Simulation summary

[DFT-LDA] GeSi₂N₄ in P2₁/m, substitutional oxygen on the nitrogen site (O_N) (site 3 of 4), 1 in 16: computed maximum gap around the Fermi energy = 2.046 eV, computed highest occupied to lowest unoccupied eigenvalue gap = 0.000 eV
[DFT-LDA] magnesium scandium sulfide thiospinel: computed maximum gap around the Fermi energy = 1.368 eV, computed highest occupied to lowest unoccupied eigenvalue gap = 1.368 eV; vs measured: band gap 3.0 eV (powder, 300 K, optical)
[DFT (PBE)] normal spinel magnesium gallium oxide, neutral magnesium monovacancy (V_Mg), 28-atom cell: computed maximum gap around the Fermi energy = 2.576 eV, computed highest occupied to lowest unoccupied eigenvalue gap = 0.218 eV
[DFT (PBEsol)] m-hafnium(IV) oxide: computed maximum gap around the Fermi energy = 3.898 eV, computed highest occupied to lowest unoccupied eigenvalue gap = 3.898 eV; vs measured: band gap 5.54 eV (monoclinic, single crystal, optical measurement quoted from earlier work)
[DFT (PBE)] Ge₄SnSiN₈ in R3m, neutral germanium monovacancy (V_Ge) (4-fold site), 28-atom cell: computed maximum gap around the Fermi energy = 0.677 eV, computed highest occupied to lowest unoccupied eigenvalue gap = 0.000 eV
[HSE06@PBE] Al2S3 in R-3c, neutral S vacancy, 30-atom cell: computed maximum gap around the Fermi energy = 2.308 eV, computed highest occupied to lowest unoccupied eigenvalue gap = 2.308 eV; vs measured: undoped Al2S3 (P61): band gap 4.1 eV
[PBEsol+D3(BJ)] Cs₂ClBr in R3̄m, substitutional selenium on the bromine site (Se_Br), 1 in 7: computed maximum gap around the Fermi energy = 3.287 eV, computed highest occupied to lowest unoccupied eigenvalue gap = 0.000 eV
[DFT-LDA] GeSi₃ in P2/m, substitutional boron on the silicon site (B_Si) (next to 1 Ge and 3 Si), 1 in 24: computed maximum gap around the Fermi energy = 0.348 eV, computed highest occupied to lowest unoccupied eigenvalue gap = 0.000 eV
[HSE06@PBE] Ca₂HfZrS₆ in R3: computed maximum gap around the Fermi energy = 2.704 eV, computed highest occupied to lowest unoccupied eigenvalue gap = 2.704 eV
[rev-vdW-DF2] GaBP₂ in R3m: computed maximum gap around the Fermi energy = 0.508 eV, computed highest occupied to lowest unoccupied eigenvalue gap = 0.508 eV
[PBE+D3(BJ)] Zn₅S₃Se₂ in Cm, neutral sulfur antisite on the selenium site (S_Se) (site 2 of 2), 30-atom cell: computed maximum gap around the Fermi energy = 1.377 eV, computed highest occupied to lowest unoccupied eigenvalue gap = 1.377 eV
[HSE06@PBE] Ga3Al3NP5 in Cm: computed maximum gap around the Fermi energy = 0.747 eV, computed highest occupied to lowest unoccupied eigenvalue gap = 0.747 eV
[DFT (PBE)] MgGeO₃ (magnesium metagermanate) in C2/m, neutral germanium antisite on the magnesium site (Ge_Mg), 30-atom cell: computed maximum gap around the Fermi energy = 1.596 eV, computed highest occupied to lowest unoccupied eigenvalue gap = 1.221 eV; vs measured: undoped MgGeO3 (Pbca): optical gap 5.68 eV (polycrystal, 295 K, diffuse reflectance)
[HSE06 hybrid DFT] 8H-zinc monosulfide, substitutional nitrogen on the sulfur site (N_S) (site 4 of 4), 12.5% N: computed maximum gap around the Fermi energy = 0.434 eV, computed highest occupied to lowest unoccupied eigenvalue gap = 0.000 eV, total spin moment ms of the cell = 0.999 μB, largest on-site spin moment = 0.586 μB; vs measured: undoped ZnS (8H, P63mc): band gap 3.83 eV
[PBE+D3(BJ)] cristobalite-like boron orthophosphate, neutral boron monovacancy (V_B), 48-atom cell: computed maximum gap around the Fermi energy = 6.311 eV, computed highest occupied to lowest unoccupied eigenvalue gap = 0.793 eV
[PBE0] Mg₃Al₂O₆ in R3m: computed maximum gap around the Fermi energy = 6.057 eV, computed highest occupied to lowest unoccupied eigenvalue gap = 6.057 eV